When Hf₅MnRh₄ (P4/mmm) is calculated with PBEsol, the lattice parameter a is 3.184 Å, the lattice parameter c is 16.28 Å, the calculated density is 13.68 g/cm3, the mean nearest-neighbour distance is 2.760 Å and the minimum interatomic distance is 2.711 Å.

We ran HSE06+D3(BJ) on a sheet of Pt3TeS2Se3 (Cm) (3 layers) (remark: doubtful) and found that its electron affinity (EA) is 4.12 eV.

We ran HSE06+D3(BJ) on a neutral Se interstitial in Hf3Sn2Se5Te5 (P1) (30-atom cell, from the pure elements) (remark: doubtful: it includes the strain energy of another functional's geometry) and found that its defect formation enthalpy ΔH_f is 0.33 eV.

When a Li atom occupying a Ti lattice site (Li(Ti)) in tetragonal PbTiO₃ (P4mm) (1 in 6) is calculated with PBEsol, the computed highest occupied to lowest unoccupied eigenvalue gap is 0.000 eV.

When a neutral Sb monovacancy (V(Sb)) (site 3 of 5) in In₅AlAsSb₅ (Cm) (36-atom cell, from the pure elements) is calculated with PBEsol (remark: doubtful), the defect formation enthalpy ΔH_f is 2.62 eV.

When a Sb atom occupying a Sn lattice site (Sb(Sn)) in La₉AlSn₂ (P4/mmm) (1 in 4) is calculated with r2SCAN, the substitution energy E_sub is -0.63 eV.

We ran SevenNet-l3i5 (machine-learned potential) on YbIr₂ (Fd3̄m) and found that its V/N is 17.8 Å³/atom. In the lab, it shows a volume of 17.42 Å³/atom (diffraction).

When Sc₃Cu₇Zn₂ (C2/m) is calculated with HSE06, the DOS within ~0.4 eV of E_F is 0.494 states/eV per atom.